Simulation summary

| Crystal | Symmetry | Case | Method | Remark | Result | experimental value |
|---|---|---|---|---|---|---|
| Au<sub>2</sub>Ga<sub>2</sub>Zn | P-3m1 | - | MS0 | - | density of states within about 0.2 eV of the Fermi level 0.209 states/eV per atom | - |
| Cd<sub>2</sub>MgSSeTe | Cm | (001) in-plane biaxial strain of +3%, no out-of-plane cell relaxation | HSE | - | computed smallest direct gap 1.802 eV; energy relative to the unstrained cell 16.30 meV/atom; mean in-plane stress, positive in tension 2.831 GPa | - |
| Al<sub>10</sub>MoNb | P312 | - | GGA-PBEsol | - | lowest optical phonon at the zone centre (negative if imaginary) 140.2 cm⁻¹; resistivity from phonons at 300 K (in the basal plane) 23.38 μΩ cm; resistivity from phonons at 300 K (along c) 42.39 μΩ cm; electron-phonon coupling constant λ 0.379; electrons' mean free path at 300 K 11.48 nm | - |
| Cs<sub>2</sub>H<sub>6</sub>KRu | Fm-3m | - | LDA | - | net moment 0.10 μB per atom | - |
| Al<sub>2</sub>GaP<sub>3</sub> | I-4m2 | biaxially strained by +2% in the (001) plane | r²SCAN | - | lowest optical phonon at the zone centre (negative if imaginary) 120.2 cm⁻¹; mean lattice thermal conductivity at 300 K 43.26 W/(m K); lattice thermal conductivity across the c axis at 300 K 50.04 W/(m K); mean lattice thermal conductivity at 300 K with a single isotope of each element 44.28 W/(m K) | - |
| 8H-silicon carbide | P6<sub>3</sub>mc | 4 GPa | HSE | - | computed band gap 2.65 eV | SiC (8H, P63mc) at ambient pressure: band gap = 2.86 eV (indirect, exciton gap) |
| vanadium monoselenide (VSe) | P6<sub>3</sub>/mmc | - | GGA-PBEsol | not the ground state | volume 16.6 Å³ per atom | volume = 16.59 Å³/atom (diffraction) |
| Al3As2Bi | P3m1 | - | r²SCAN | - | energy of formation -0.35 eV per atom | - |
| GaZr<sub>2</sub> | I4/mmm | - | HSE | doubtful: it includes the strain energy of another functional's geometry | energy of formation -0.38 eV per atom | GaZr2 (I4/mcm): formation enthalpy = -160 kJ/mol (give or take 0.022, by direct synthesis calorimetry) |
| Al<sub>2</sub>AsSb | P4/mmm | +2.4% uniaxial deformation along [110] | r2SCAN+SOC | - | density of states within about 0.2 eV of the Fermi level 0.467 states/eV per atom; mean Fermi velocity 6.163 10⁵ m/s; uniaxial stress, positive in tension 2.617 GPa | - |
| Ti4RhCu | Cmmm | - | HSE | - | elastic Debye temperature 449.7 K | - |
| Ga<sub>2</sub>In<sub>5</sub>Sb<sub>7</sub> | I-4m2 | - | GGA-PBEsol | - | elastic constant C44 28.84 GPa; Poisson's ratio (Hill average) 0.286; Vickers hardness (empirical estimate) 3.370 GPa; longitudinal speed of sound in a polycrystal 3.629 km/s; transverse speed of sound in a polycrystal 1.987 km/s; elastic Debye temperature 205.9 K | - |